First-principles data

[DFT-LDA] InGaSe2 (space group P3m1) (remark: doubtful: it includes the strain energy of another functional's geometry): ΔH_f = -0.50 eV/atom
[r2SCAN+rVV10] tetragonal LaC2 (space group I4/mmm): electronic density of states near the Fermi level (within about 0.4 eV) = 0.321 states/eV per atom
[DFT (PBEsol)] Au, (111)-oriented surface, t_film = 14.1 Å: electron work function = 5.21 eV; vs experimental value: work function 5.5 eV ((111) face, two-photon photoemission)
[DFT (PBE)] inverse Heusler RuMn2Si (space group No. 216), neutral Si vacancy (V_Si), 32 atoms per supercell (remark: doubtful): average displacement of first-nearest-neighbor atoms away from the defect site = -0.022 Å, largest displacement magnitude among host-lattice atoms = 0.047 Å
[HSE06 hybrid DFT] Al2TeSe, substitutional Bi impurity at the Se site (Bi_Se) in a sheet, substitution level 1/12 (remark: doubtful): electron affinity (EA) = 4.80 eV
[r2SCAN meta-GGA] stishovite (SiO2) (space group P42/mnm), (110) surface, 8.9 Å film: computed direct gap E_g,dir = 4.450 eV; vs experimental value: bulk SiO2 (P42/mnm): optical gap 8.75 eV (single crystal, 290 K, optical absorption threshold)
[r2SCAN meta-GGA] diamond (C): polycrystalline P-wave velocity = 18.29 km s⁻¹, v_t (polycrystal) = 12.46 km s⁻¹, Debye characteristic temperature from elastic data = 2271 K; vs experimental value: longitudinal speed of sound 18000 m/s, or 18 km/s (diamond), transverse speed of sound 12.31 km/s (cubic, 298 K, quasi-isotropic), Debye temperature 1860 K (diamond, approximate value)
[DFT (PBEsol)] Cd4S3Se (space group No. 156): average volume per atom = 25.6 Å³/atom
[r2SCAN+rVV10] NiPtSi2 (space group No. 26), (010)-oriented surface, t_film = 17.3 Å: electron work function = 4.76 eV
[PBE+D3(BJ)] Ga2AlLi3S6 (space group No. 5): lattice constant a = 11.23 Å, cell length b = 5.511 Å, c lattice constant = 7.378 Å, ρ_calc = 2.825 g/cm^3, average nearest-neighbor distance = 2.326 Å, β (conventional cell) = 102.3 °
[PET-OMat-S (machine-learned potential)] Zn3SSeTe (space group P3m1): softest optical mode frequency at q = 0 (negative if unstable) = 39.59 cm^-1
[r2SCAN meta-GGA] rock salt TiC (space group No. 225), substitutional Mo impurity at the Ti site (Mo_Ti), substitution level 1/16: electronic density of states near the Fermi level (within about 0.4 eV) = 0.205 states/eV per atom
[DFT (PBE)] ZnCdTe2 (space group No. 156), substitutional Al impurity at the Zn site (Al_Zn) (site 3 of 3), substitution level 1/9 (remark: doubtful): net magnetic moment of the simulation cell (spin only) = 0.107 μB, max. atomic spin moment m_s = 0.023 μB
[r2SCAN meta-GGA] VBGe2 (space group No. 156): average volume per atom = 15.3 Å³/atom
[MACE-MPA-0 (machine-learned potential)] CoPdNi (space group I4mm): average volume per atom = 12.6 Å³/atom
[DFT (PBE)] Al12As9Sb2P (space group No. 6): ΔE_mix vs. Pmm2 Al4As3Sb and Pmm2 Al4As3P = 4.212 meV per atom